DFT results

Crystal; Space group; Case; Method; Result; experiment
Zn2SiO4-III; Pnma; +4.5% shear strain between [001] and [010]; r2SCAN+D4; calculated smallest valence-to-conduction band gap at the same k-point 3.390 eV; unstrained Zn2SiO4 (willemite, R-3): band gap 5.4 eV
Ta2O5; Cmmm; at 3 GPa; HSE06 hybrid DFT; calculated smallest valence-to-conduction band gap at the same k-point 4.180 eV; Ta2O5 (Amm2) at ambient pressure: band gap 4.0 eV (powder, diffuse reflectance)
Na2ClBr; P4/mmm; -; HSE06 hybrid DFT; calculated smallest valence-to-conduction band gap at the same k-point 5.822 eV; -
KSbTe2; P4mm; -; PBEsol+D3(BJ); calculated smallest valence-to-conduction band gap at the same k-point 0.313 eV; -
Ba2ZrTiO6; Fm-3m; -; HSE06 hybrid DFT; calculated smallest valence-to-conduction band gap at the same k-point 3.904 eV; -
MgZnO2; P4/mmm; -; DFT-LDA; calculated smallest valence-to-conduction band gap at the same k-point 3.161 eV; MgZnO2 (alloy, P63mc): band gap 4.5 eV (film)
lonsdaleite Si; -; +2% equibiaxial strain in (11-20), other strain components zero; HSE06 hybrid DFT; "calculated smallest valence-to-conduction band gap at the same k-point 1.563 eV; energy relative to the unstrained structure 12.06 meV per atom; mean in-plane stress σ_∥ (positive = tensile) 4.609 GPa"; unstrained Si (phase not stated): smallest direct gap 3.4 eV (4.2 K, at Γ point)
TlAsS2; R3m; -; DFT-LDA; calculated smallest valence-to-conduction band gap at the same k-point 0.565 eV; TlAsS2 (lorandite, P21/c): band gap 1.8 eV
K2Sb2STe2Se; P1; -; DD-RSH-CAM; calculated smallest valence-to-conduction band gap at the same k-point 1.968 eV; -
Sr2AuAs; Fm-3m; -; WC; calculated smallest valence-to-conduction band gap at the same k-point 0.691 eV; -
RbKCaH4; I4mm; -; HSE06 hybrid DFT; "calculated smallest valence-to-conduction band gap at the same k-point 4.523 eV; polycrystalline shear modulus in the Voigt-Reuss-Hill approximation 13.81 GPa; E_Hill 33.43 GPa; C11 42.38 GPa; C12 7.12 GPa; C13 9.32 GPa"; -
monoclinic CoAs2; -; -; HSE06 hybrid DFT; calculated smallest valence-to-conduction band gap at the same k-point 0.362 eV; band gap 0.35 eV (thermal gap, approximate)
r-BN; -; uniaxial [11-20] strain of -3%; DFT-LDA; calculated smallest valence-to-conduction band gap at the same k-point 4.630 eV; BN (hexagonal (layered), P63/mmc): smallest direct gap 6.42 eV (film, 300 K, photocurrent excitation spectroscopy)
MgCuGaSe3; Cm; -; HSE06 hybrid DFT; calculated smallest valence-to-conduction band gap at the same k-point 1.363 eV; -
CsKAgSb; P2_1/m; -3.6% equibiaxial strain in (001), other strain components zero; r2SCAN+D3(BJ)+SOC; calculated smallest valence-to-conduction band gap at the same k-point 1.221 eV; -
vacancy-ordered double perovskite Cs2ZrBr6; Fm-3m; -; HSE06 hybrid DFT; calculated smallest valence-to-conduction band gap at the same k-point 3.885 eV; Cs2ZrBr6 (Fm-3m): optical gap 3.76 eV (nanostructure, UV-visible absorption onset)
K2LaBiS4; P2/m; -; HSE06 hybrid DFT; calculated smallest valence-to-conduction band gap at the same k-point 2.927 eV; -
CdSnPAs; I2_12_12_1; under biaxial strain of +2% in the (100) plane; HSE06 hybrid DFT; "calculated smallest valence-to-conduction band gap at the same k-point 0.555 eV; energy relative to the unstrained structure 5.111 meV per atom; mean in-plane stress σ_∥ (positive = tensile) 1.557 GPa"; -
Mg5ZnO6; R32; under biaxial strain of +1% in the (0001) plane; DFT-LDA; calculated smallest valence-to-conduction band gap at the same k-point 2.699 eV; -
CsAcF4; P4/mmm; uniaxial [001] strain of +1%; DFT (PBEsol); calculated smallest valence-to-conduction band gap at the same k-point 6.384 eV; -
K2SrSnTe4; I-42m; uniaxial [100] strain of -0.75%; HSE06 hybrid DFT; calculated smallest valence-to-conduction band gap at the same k-point 1.716 eV; -
GaAl3N4; P-43m; under biaxial strain of -0.75% in the (111) plane; B3LYP; calculated smallest valence-to-conduction band gap at the same k-point 5.283 eV; GaAl3N4 (alloy, P63mc): band gap 5.2 eV (film, doped, 295 K, photoluminescence)
SrHfO3; R-3; at the lattice parameters of CaHfO3; HSE06 hybrid DFT; calculated smallest valence-to-conduction band gap at the same k-point 6.526 eV; SrHfO3 (Pnma): band gap 6.1 eV (film, spectroscopic ellipsometry)
Rb2HfBr4I2; C2/m; uniaxial [010] strain of +2.4%; HISS; calculated smallest valence-to-conduction band gap at the same k-point 4.282 eV; -
Na2SiSeO6; R3; under biaxial strain of +2.25% in the (11-20) plane; r2SCAN meta-GGA; calculated smallest valence-to-conduction band gap at the same k-point 3.564 eV; -
BeInAlTeSe3; P1; at 3 GPa; HSE06 hybrid DFT; calculated smallest valence-to-conduction band gap at the same k-point 2.285 eV; -
MgZnHg2S4; I-42m; -; HISS; "calculated smallest valence-to-conduction band gap at the same k-point 2.317 eV; reciprocal of the direction-averaged inverse hole effective mass 0.400 m_0; polycrystalline shear modulus in the Voigt-Reuss-Hill approximation 22.97 GPa; E_Hill 61.96 GPa; C11 87.75 GPa; C12 59.54 GPa"; -
Li2TlAsO4; I-42m; -; HSE06 hybrid DFT; calculated smallest valence-to-conduction band gap at the same k-point 4.103 eV; -
K2TlInO4; P2/m; -; DFT (PBEsol); calculated smallest valence-to-conduction band gap at the same k-point 1.486 eV; -
BaCaAg2Te2F2; P4mm; at the lattice parameters of BaSrAg2Te2F2; SCAN; calculated smallest valence-to-conduction band gap at the same k-point 1.562 eV; -
ScAlO3; R-3; -; DFT (PBEsol); calculated smallest valence-to-conduction band gap at the same k-point 4.551 eV; -
Sr6SnS8; Fm-3m; on the lattice of Ca6SnS8; PBEsol+D3; calculated smallest valence-to-conduction band gap at the same k-point 0.932 eV; -